DFT results

In2Al8P5Sb5 (Cm), +1.5% uniaxial strain along [010] / PBE / volume: 26.3 Å³/atom
Ce₃ZrO₈ (cerium zirconium oxide) (No. 123) / MACE-MPA-0+D3(BJ) (machine-learned potential) / volume: 12.8 Å³/atom
VWO₅ (vanadium tungsten oxide) (No. 25), +3% isotropic strain within the (001) plane / PET-OMat-S (machine-learned potential) / volume: 14.1 Å³/atom
RhNiAl2 (P4/mmm) / PBE / volume: 12.9 Å³/atom
MnFeNi6 (Cmmm) / MEAM (force field) / volume: 11.3 Å³/atom
GaP (gallium phosphide) (No. 194) / rev-vdW-DF2 / volume: 24.7 Å³/atom [measured: GaP (F-43m): volume = 20.24 Å³/atom (diffraction)]
Pr4CoIn6Ga6 (Im-3m) / PBE / volume: 22.8 Å³/atom
intermetallic TbNiGa₄ (No. 63) / PBE / volume: 17.3 Å³/atom
InAu2As2P (P3m1) / PBEsol / volume: 23.9 Å³/atom
CdHg₄Te₅ (cadmium mercury telluride) (No. 119), -1.5% isotropic strain within the (100) plane / Stillinger-Weber (force field) / volume: 33.2 Å³/atom
zinc blende SiGe (No. 216) / PET-OMat-S (machine-learned potential) / volume: 22.0 Å³/atom
InGaP₂ (indium gallium phosphide) (No. 156) / PBEsol / volume: 22.7 Å³/atom
InTe (P63/mmc) / SevenNet-0+D3(BJ) (machine-learned potential) / volume: 35.6 Å³/atom [measured: InTe (Fm-3m): volume = 29.22 Å³/atom (diffraction)]
intermetallic LiMgPtSn (No. 216) / PET-MAD-S 1.6 (machine-learned potential) / volume: 16.6 Å³/atom [measured: volume = 16.36 Å³/atom (diffraction)]
RuCoNi (C2/m), +1.5% uniaxial strain along [010] / MACE-MPA-0 (machine-learned potential) / volume: 12.1 Å³/atom
GeSb₂Te₄ (No. 119) / PBE / volume: 32.2 Å³/atom
V₂S₃Te (No. 156) / rev-vdW-DF2 / volume: 18.9 Å³/atom
Na3Cl2Br (P-6m2) / MACE-MPA-0 (machine-learned potential) / volume: 25.1 Å³/atom
WMoO6 (Amm2) / vdW-DF-C09 / volume: 14.0 Å³/atom
BaPt₂S₃ (barium platinum sulfide) (No. 92) / PBE / volume: 24.4 Å³/atom [measured: volume = 23.55 Å³/atom (diffraction)]
intermetallic FeCoPtRh (No. 47) / PBEsol / volume: 12.8 Å³/atom
intermetallic AgPb₃ (No. 139) / PET-OMat-S (machine-learned potential) / volume: 28.4 Å³/atom
6H-SiC, initial symmetry P63mc / PET-OMat-S (machine-learned potential) / volume: 10.5 Å³/atom [measured: volume = 10.36 Å³/atom (6-layer polytype, diffraction)]
TiBrCl (Fddd) / PBE / volume: 22.7 Å³/atom
cubic perovskite BaZrO₃ / PET-OMat-S (machine-learned potential) / volume: 15.2 Å³/atom [measured: volume = 14.73 Å³/atom (diffraction)]
B2 AlRu (No. 221) / optB86b-vdW / volume: 13.4 Å³/atom [measured: volume = 13.39 Å³/atom (diffraction)]
Ga₅As₄Sb (No. 160), -1.2% axial strain in the [0001] direction / GFN1-xTB (tight binding) / volume: 24.9 Å³/atom
W3MoGeSi7 (Amm2), -1.5% biaxial strain in the (010) plane / PBE / volume: 13.6 Å³/atom
BaMn₂HfO₆ (barium manganese hafnium oxide) (No. 146) / PET-OMat-S (machine-learned potential) / volume: 13.0 Å³/atom
intermetallic FePtPdNi (No. 47) / EAM (force field) / volume: 12.9 Å³/atom
corundum-type Ti₂O₃, +2% isotropic strain within the (0001) plane / PBEsol / volume: 10.4 Å³/atom [measured: unstrained Ti2O3 (R-3c): volume = 10.53 Å³/atom (diffraction)]
In2NP (P3m1), +0.8% biaxial strain in the (10-10) plane / r2SCAN / volume: 20.6 Å³/atom